DFT results

With PBEsol, we obtain for B<sub>4</sub>MoW [R-3m, rhombohedral] (-1.5% biaxial strain in the (10-10) plane) a density of states within about 0.4 eV of the Fermi level of 0.271 states/eV per atom, an energy relative to the unstrained cell of 10.52 meV/atom and a mean in-plane stress, positive in tension of -12.19 GPa. With PBE, we obtain for half-Heusler PdSnZr a lattice constant a of 6.391 Å, a density of 8.050 g/cm³, a mean distance to the nearest neighbour of 2.767 Å, a shortest distance from Sn to its first shell of neighbours of 2.767 Å and a longest distance from Sn to its first shell of neighbours of 2.767 Å. Experimentally, PdSnZr (F-43m) has a = 6.321 Å (diffraction) and a density of 8.32 g/cm³ (AgAsMg type, powder, X-ray density). With GFN1-xTB (tight binding), we obtain for face-centered cubic titanium a shear modulus (Hill average) of 60.70 GPa, a Young's modulus (Hill average) of 160.7 GPa, an energy relative to the P6/mmm structure of -165.6 meV/atom, a Poisson's ratio (Hill average) of 0.324, a longitudinal speed of sound in a polycrystal of 7.333 km/s and a transverse speed of sound in a polycrystal of 3.745 km/s. In the lab, Ti (P63/mmc) shows a Poisson's ratio of 0.34 (>99% purity), a longitudinal speed of sound of 6.16 km/s (polycrystal) and a transverse speed of sound of 3.12 km/s (at room temperature). In the lab, Ti (hexagonal, P63/mmc) shows a shear modulus of 44 GPa. In the lab, Ti (α, hcp, P63/mmc) shows a Young's modulus of 116 GPa (annealed). With PET-OMat-S (machine-learned potential), we obtain for La2NiInSb4 [P-4m2] a formation energy of -0.62 eV/atom. Calculations on CoPdPtZn [Pmm2, orthorhombic] (-1% biaxial strain in the (100) plane) with PBE yield a density of states at the Fermi level of 0.885 states/eV per atom, a mean Fermi velocity of 2.714 10⁵ m/s, a spin polarisation near the Fermi level of -70.98 %, a largest spin moment on one atom of 1.970 μB, an energy relative to the unstrained cell of 2.674 meV/atom and a mean in-plane stress, positive in tension of -3.045 GPa. Calculations on Cd<sub>5</sub>SSe<sub>4</sub> [R3m, rhombohedral] (+3% biaxial strain in the (001) plane) with HSE06 yield a theoretical smallest direct gap of 1.451 eV. Calculations on AlPN2 [R3m] with LDA yield a theoretical band gap of 0.32 eV. Calculations on CdO<sub>2</sub>Zn [P-4m2, tetragonal] with PBEsol yield a lowest optical phonon at the zone centre (negative if imaginary) of 93.17 cm⁻¹. With r2SCAN+D4, we obtain for As<sub>2</sub>Be<sub>2</sub>Mg [P-3m1, trigonal] a static dielectric constant of 17.3. With r2SCAN, we obtain for La2TiO5 [Pnma] (+1% biaxial strain in the (001) plane) an electron effective mass of 2.23 m_e. Calculations on Ge<sub>3</sub>Sn [P6<sub>3</sub>mc, hexagonal] (+3% uniaxial strain along [0001]) with PBE yield a volume of 27.5 Å³/atom. With rVV10, we obtain for CHfN<sub>3</sub>Nb<sub>3</sub> [Amm2, orthorhombic] a density of states within about 0.2 eV of the Fermi level of 0.311 states/eV per atom. With HSE06, we obtain for BaCaHf<sub>2</sub>O<sub>6</sub> [P4mm, tetragonal] a theoretical band gap of 4.97 eV. With LDA, we obtain for Ga5AlN6 [Cm] (-1.2% uniaxial strain along [010]) a hole mass (harmonic mean over directions) of 0.486 m_e. With LAK, we obtain for A15 PtV<sub>3</sub> a density of states within about 0.2 eV of the Fermi level of 1.212 states/eV per atom. Calculations on Al<sub>4</sub>GaIn<sub>3</sub>O<sub>12</sub> [R3, rhombohedral] (at 20 GPa) with PBEsol yield a volume of 9.1 Å³/atom.